## the gas-phase dissociative electron attachment e⁻ + SnH(OMe)3 → SnH(OMe)2⁻ + OCH3
PBE0-D3(BJ)//ωB97X-D3(BJ) results
remark: not checked against measurements
thermochemical onset at 0 K: 0.55 eV

## NH2/NH-terminated β-Si3N4(0001) (6.0 NH2 nm⁻², 6.0 NH nm⁻²), band of the bend of NH bonded to two Si (the lower in wavenumber of 2 such; one mode per cell) at the reacting site after the step N-H* + SiMe2(NMe2)2 → N-SiMe(NMe2)2* + CH4, computational cell 1.5 nm² in area
r2SCAN+rVV10 results
remark: not checked against measurements; the product may have lower forms
IR intensity per cell with the field normal to the surface: 0.4 km/mol

## amorphous InGaZnO4 (cooled at 270 K/ps), Ga atom (neighbours O at 1.81, 1.87 and 1.89 Å; nearest metal In at 2.93 Å; 2.34 Å from the defect) with the most spin in its sphere at an O vacancy holding one H (charge 0; as H on metal; the missing O was bonded to 1 In, 1 Ga and 2 Zn; nearest metals Zn at 1.7 Å, In at 2.1 Å, Ga at 2.3 Å, Zn at 2.4 Å and In at 3.4 Å)
HSE06 on r2SCAN geometries results
remark: a learned potential made the glass; it may ionize in a larger cell; this form is never the stable one in HSE06
s contribution to the local spin moment in the PAW sphere: 0.076 electrons
spin-up minus spin-down p occupancy of the atom's PAW sphere: 0.085 electrons
atomic d spin population ρd within the PAW radius: 0.015 electrons

## wurtzite ZnO with Mg on 25% of the cation sites, stress-free, one quasi-random Zn36Mg12O48 cell, uniform polarization reversal through the layered hexagonal structure
PBEsol results
c-axis spontaneous polarization, half the polarization change on switching: 83.4 μC/cm²

## Si, C_Si-V_Si complex, charge +1, spin 1/2, about C3v symmetry, nucleus: Si with 4 Si at 2.35 to 2.38 Å, 3.4 Å from the atom with the most spin, mean of 3 alike
HSE06 results
remark: sensitive to the k-mesh; the isotropic part lacks core polarization
Fermi-contact hyperfine coupling a for silicon-29: -32.7 MHz
axial component b of the ²⁹Si hyperfine tensor (A∥ = a + 2b): -7.03 MHz

## gas-phase ion-pair formation e⁻ + tBuBr → CH3CBrCH3⁺ + CH3⁻ + e⁻, parent molecule: tert-butyl bromide
ωB97M-V//ωB97X-D3(BJ) results
remark: not checked against measurements
thermochemical onset at 0 K: 10.78 eV

## the aqueous half-reaction [Mn(OH)4(H2O)2]⁻ + H⁺ + e⁻ ⇌ [Mn(OH)3(H2O)]⁻ + 2 H2O
LC-ωPBE-D3(BJ)/SMD//B3LYP-D4 with no outer waters results
remark: the same calculation in ωB97M-V/SMD missed its lab check; the method's mean absolute error on like measurements is 0.44 V; a structure keeps a stray imaginary mode
standard redox potential (vs. SHE): 0.55 V

## gaseous CrH2, name: chromium dihydride
ωB97M-V//ωB97X-D3(BJ) results
change in anion energy upon geometry optimization from the neutral structure: -0.76 eV

## HfZrO4 (space group Pc), C_O-V_O complex, polar orthorhombic phase, Hf and Zr in alternate (001) planes, charge +1, spin 1/2, on the O site with 2 Hf and 2 Zr at a mean 2.19 Å and the O site with 2 Hf and 2 Zr at a mean 2.19 Å, about C1 symmetry, nucleus: Zr with 6 O at 2.06 to 2.37 Å and 1 C at 2.45 Å, 2.45 Å from the atom with the most spin
PBEsol on HSE06 geometries results
remark: this charge is never the stable one; the isotropic part lacks core polarization
⁹¹Zr anisotropic hyperfine coupling constant b (A∥ = a + 2b): -7.35 MHz

## splitting by HF, with water as the solvent, of the Si–O bond in the SiH2(SiH3)-OH cluster used to model silicon, with 3 extra explicit water molecules and 1 M etchant, via an associative route
r2SCAN-D4/SMD//B3LYP-D4 results
remark: this method missed its lab check; in ωB97M-V/SMD it lies below a neighboring minimum, so is no barrier from that side
first transition-state Gibbs energy referenced to infinitely separated reactants (silicon–fluorine bond formation and 2 hydrogen transfers, 25 °C): 46.9 kJ mol⁻¹
ΔG‡ of TS2 (2 H transfers) measured from the separated reactants at 25 °C: 44.8 kJ mol⁻¹

## H-terminated Si0.5Ge0.5(100)-(2×1) with one H per dimer atom, reaction Si-H* + GaMe3 → Si-GaMe2* + CH4 (ligand exchange on a hydrogen-ended surface), slab model with a 1.22 nm² lateral cell
ωB97M-V//r2SCAN+rVV10 with a CCSD(T) cluster correction results
remark: not checked against measurements; one random arrangement of the alloy
energy of adsorption before reaction, with negative values for bound states: -0.55 eV
overall reaction energy, from separated reactants to separated products: -0.93 eV
energy of the adsorbed products relative to the separated reactants, before desorption: -1.13 eV
E_des (product): 0.20 eV

## MoOCl(a) → MoO(a) + Cl(a) on the Mo(111) facet
r2SCAN+rVV10//rev-vdW-DF2 results
remark: the same calculation in rev-vdW-DF2 missed its lab check
activation energy from the adsorbed reactant: 0.37 eV

## α-cristobalite SiO2(101) surface with 4.9 single silanol groups per nm², C atom (in C12H15HfO; bonded to 3 C and Hf; one of 2 alike) of the adsorbed product of the step O-Hf(MeCp)2(OMe)* + H2O + H2O → O-Hf(MeCp)2(OH)* + MeOH + H2O (earlier: Hf(MeCp)2Me(OMe) binds at O-H and loses Me as CH4), surface coverage 0.61 nm⁻²
r2SCAN on r2SCAN+rVV10 geometries results
remark: the product may have lower forms
Bader charge on C in the ground state: -0.17 e
Bader charge on core-ionised C, counting the hole's positive charge: -1.27 e
increase in the adsorbate's Bader electron population with the core hole (an overestimate of the charge transfer): 0.09
max–min spread in initial-state C 1s chemical shifts among like atoms: 0.16 eV

## dissociation of adsorbed AlH(CH3)2Cl into AlH(CH3)2* and Cl* on Al-terminated RuAl(100)
r2SCAN+rVV10//rev-vdW-DF2 results
remark: this method puts whole depositions too far uphill
surface reaction energy ΔE, each adsorbate in its own cell: 0.07 eV

## reaction RuH(CO)2(g) + e⁻ → Ru(CO)2(g) + H⁻(g)
ωB97M-V//ωB97X-D3(BJ) results
remark: not checked against measurements
thermochemical onset at 0 K: 2.05 eV

## amorphous In-Ga-Zn-O (In:Ga:Zn = 2:1:2), O atom (neighbours Ga at 1.81 Å (which has 4 O), Ga at 1.85 Å (4 O), Zn at 1.95 Å (4 O)), pristine, quenched model 1
HSE06 ΔSCF on r2SCAN geometries results
remark: not checked against measurements; a learned potential made the glass
O 1s chemical shift in binding energy, referenced to the average of all O sites in the defect-free film: 0.39 eV

## hydroxylated monoclinic ZrO2(-111), with 4.5 bridging OH per nm², band of the bend of OH bonded to Hf and Zr (the 2nd highest in wavenumber of 3 such; one mode per cell) at the reacting site after the step O-H* + HfCl4 → O-HfCl3* + HCl, 1.3 nm² cell
PBEsol results
remark: not checked against measurements; the product may have lower forms; less sure, as it couples to atoms that were held; rough, from few k-points
infrared intensity per cell, sum of the two in-plane polarizations: 130 km/mol

## amorphous HfO2 with 6.7×10¹⁴ OH/cm², reaction O-[C3H7Cl2Si]* + Hf(NMe2)4 → O-Hf(NMe2)3* + [C3H7Cl2Si]NMe2* (Hf(NMe2)4 = tetrakis(dimethylamido)hafnium) at a full inhibitor layer of trichloro(propyl)silane (bound by Si(nPr)Cl3 + H* → SiC3H7Cl2* + HCl; 2.5 per nm²), less one molecule per cell,, 10 Pa gas pressure, 1.19 nm² cell
transition-state theory on ωB97M-V//r2SCAN+rVV10 results
remark: not checked against measurements; a higher saddle may lie on the way; an unconfirmed saddle; one patch of a glass that a learned potential made; with estimated vibrations
log10 k_fwd (k_fwd in s⁻¹, adsorbed reactant) at 250 °C: 3.9

## B diffusing outward at the Si-terminated (112) surface of MoSi2 (tetragonal), from the preferred subsurface site in the top 2.15 Å to the preferred adsorption site, at 1.2 B atoms per nm²
BEEF-vdW + harmonic transition-state theory on rescaled rev-vdW-DF2 geometries and vibrations results
remark: not checked against measurements
log10 of the rate coefficient in 1/s at 200 °C: 3.3
log10 of the rate coefficient in 1/s at 300 °C: 5.0
log10 of the rate coefficient in 1/s at 400 °C: 6.2

## gas-phase ion-pair formation e⁻ + TiMeF3 → TiF3⁻ + CH3⁺ + e⁻
r2SCAN-D4//ωB97X-D3(BJ) results
remark: not checked against measurements
thermochemical onset at 0 K: 11.82 eV

## copper at the coincidence-lattice interface of rhodium (111) with the (0001) face of β-phase Si3N4, solute occupying an Rh site 3.3 Å from the interface plane, one per 1.56 nm², surface cells matched 25:3, rotated by 30°, Si3N4 strained 2% and 2%
r2SCAN results
remark: not checked against measurements; an idealized interface, with no sites tried inside the Si3N4
segregation energy relative to a substitutional site in bulk Rh (negative = favorable segregation): -0.24 eV

## CrB-type CaSi (space group Cmcm)
PBEsol results
lattice parameter a: 4.4747 Å
b-axis length: 10.6513 Å
lattice parameter c: 3.8618 Å
expt.: a = 4.59, b = 10.795, c = 3.91 Å (diffraction, on the paper's own axes)

## fragmentation of the adsorbed Ru(TMM)(CO)2 complex into surface-bound Ru(CO)2 and TMM species on the ruthenium (10-15) surface, tmm: trimethylenemethane
harmonic transition-state theory on RPBE//rev-vdW-DF2 results
remark: the saddle is mainly another motion than the bond's breaking
log10 of the forward rate constant in s⁻¹ at 200 °C: 10.2
log10 of the forward rate constant in s⁻¹ at 300 °C: 10.7
log10 of the forward rate constant in s⁻¹ at 400 °C: 11.0
300 °C reverse rate constant per site at unit coverages, log10(k/s⁻¹): 6.2

## second transition state in the aqueous cleavage of the Ge-Si bond of Ge(OSiH3)3-SiH3 (a cluster model of SiGe under its native oxide) by HF2⁻, 3 further explicit waters, etchant at 1 mol/L, associative path; at this point: Ge-F forms and H transfer
B3LYP-D4/C-PCM results
interatomic distance r(Ge-Si) for the bond to the departing group: 2.388 Å
imaginary frequency (absolute value): 95 1/cm
incipient Ge–F bond length: 2.289 Å
entering group–reaction centre–leaving group angle: 78 °